hexagonal V5Ge3C (P63/mcm); r²SCAN; calculated band gap 0.00 eV
Zn2Te3O8 (C2/c); r²SCAN+rVV10; density 5.69 g/cm³; energy above competing phases -13 meV/atom; cohesive energy 3.92 eV/atom
karrooite (MgTi2O5); HSE; scattering efficiency of the strongest Raman line above 50 cm⁻¹ in HSE06 435.0 10⁻⁹ per cm and steradian; scattering efficiency of all the Raman lines above 50 cm⁻¹, longitudinal ones aside, in HSE06 1968.6 10⁻⁹ per cm and steradian; share of the strongest Raman line in the spectrum's area, in HSE06 22 %; highest vibration at Γ, without the longitudinal shift, in HSE06 801 cm⁻¹ [measured: highest zone-centre phonon = 784 cm⁻¹ (at room temperature, by Raman spectroscopy, on a powder)]
La4Ir (I41/amd); optB86b-vdW; density 7.43 g/cm³; energy above competing phases 47 meV/atom; states at Fermi level 1.29 per eV per atom
orthorhombic K2SrMgSb2 (Pmc21); HSE; calculated band gap 1.30 eV
orthorhombic SrAg (Pnma); phonons alone in r²SCAN, at 300 K; mean free path of electrons at 300 K in r2SCAN, with any correction for spin-orbit coupling 12.1 nm; phonon-limited resistivity at 300 K 19.16 μΩ cm
rhombohedral Ba2Ni2Cu (R-3m); r²SCAN+rVV10, with independent particles; film's extinction coefficient k at 248 nm 1.55; film's refractive index n at 248 nm 0.98
monoclinic CsTlPb (Cm); GGA-PBEsol; net magnetic moment 0.00 μB per atom
trigonal BiScTeO6 (P-31c); HSE; calculated least direct gap 3.45 eV
MgAl2O4 spinel; r²SCAN, from the elastic constants; longitudinal sound speed of a polycrystal 9.79 km/s; shear sound speed of a polycrystal 5.47 km/s; Debye temperature from the elastic constants 844 K [measured: longitudinal speed of sound = 9.76 km/s (spinel, single crystal, 298 K, Hill average from single-crystal elastic constants), transverse speed of sound = 5.494 km/s (spinel, single crystal, 298 K, Hill average from single-crystal elastic constants), Debye temperature = 861.4 K (spinel, single crystal, 298 K, from elastic constants, Hill average from single-crystal elastic constants)]
trigonal Ge2Te3 (P-31m); Boltzmann equation in r²SCAN+rVV10; mean width of the phonons, as a share of their frequency, at 300 K by the Boltzmann equation in r2SCAN 2.64 %
tetragonal Mg3UN4 (I4/mmm); r²SCAN; density 6.67 g/cm³; energy above competing phases -153 meV/atom; cohesive energy 5.03 eV/atom